First-principles data

HSE06 gives SnZr<sub>2</sub>SiO<sub>8</sub> (space group Pmmm) (same cell size and shape as Ge<sub>2</sub>SnSiO<sub>8</sub>) a calculated E<sub>g</sub> of 3.66 eV.

PBEsol gives Co<sub>6</sub>TiMgC<sub>2</sub> (space group P4/mmm) (uniaxial strain ∥ [100]: +2%) (remark: doubtful: the average over energy may be far from the value at the Fermi level itself, and can even change the other way) an electronic DOS in a window of about ±0.2 eV centered on the Fermi energy of 0.446 states/eV per atom.

MACE-MPA-0 (machine-learned potential) gives NiAl<sub>3</sub> (space group Pm-3m) a VRH shear modulus G of 33.66 GPa, an E<sub>VRH</sub> of 92.14 GPa, an elastic stiffness c11 of 181.3 GPa, an elastic stiffness c12 of 84.68 GPa, an elastic stiffness c44 of 26.35 GPa and a Hill-averaged Poisson ratio of 0.369. In experiments on NiAl3 (Pnma), the Young's modulus is 138 GPa (single crystal, whisker, along its axis, median).

PET-OMAD-S (machine-learned potential) predicts that GeSc<sub>2</sub>SeTe<sub>3</sub> (space group Imm2) has a cell volume per atom of 26.9 Å³ per atom.

PBE gives Ga<sub>5</sub>PAs<sub>4</sub> (space group I-4) (biaxially strained by -0.75% in the (001) plane) a calculated E<sub>g</sub> of 0.46 eV. In the lab, unstrained Ga5PAs4 (alloy, F-43m) shows a band gap of 1.62 eV (300 K).

LDA predicts that CdI2-type platinum diselenide (same cell size and shape as PtS<sub>2</sub>) (remark: doubtful: it relaxed to a cell whose proportions differ from the given one's by over 8%) has an electronic DOS in a window of about ±0.2 eV centered on the Fermi energy of 0.281 states/eV per atom and a Fermi velocity averaged over the Fermi surface of 5.335 10⁵ m/s.

PBE predicts that AlSrLi<sub>3</sub>Te<sub>4</sub> (space group P-43m) (biaxially strained by +1% in the (001) plane) has a CBM effective mass of 0.31 m_0.

r²SCAN+rVV10 predicts that Ta<sub>3</sub>Hf<sub>3</sub>C<sub>4</sub> (space group P3m1) has an electronic DOS in a window of about ±0.2 eV centered on the Fermi energy of 0.413 states/eV per atom.

PET-OMat-S (machine-learned potential) gives PbZr<sub>2</sub>Si<sub>3</sub> (space group C2/m) a lowest zone-center optical phonon frequency (negative if imaginary) of 63.28 cm⁻¹.

PBEsol predicts that AlScGaInO<sub>6</sub> (space group Cm) has a minimum first-shell distance around O of 1.779 Å and a longest O bond length in the first coordination shell of 2.073 Å.

PBEsol predicts that Sn<sub>2</sub>CuAg<sub>5</sub> (space group Pmm2) (uniaxial strain ∥ [100]: -3%) has a lattice parameter along the a axis of 4.571 Å, a unit-cell edge length b of 5.845 Å, a unit-cell parameter c of 5.212 Å, a density of 10.02 g/cc, a mean distance to the closest neighbouring atom of 2.837 Å and a minimum first-shell distance around Cu of 2.822 Å.

PBE+D3(BJ) gives Janus SnSSe (space group P3m1) (remark: doubtful) an average high-frequency dielectric constant of 10.23 and a mean long-wavelength refractive index of 3.199.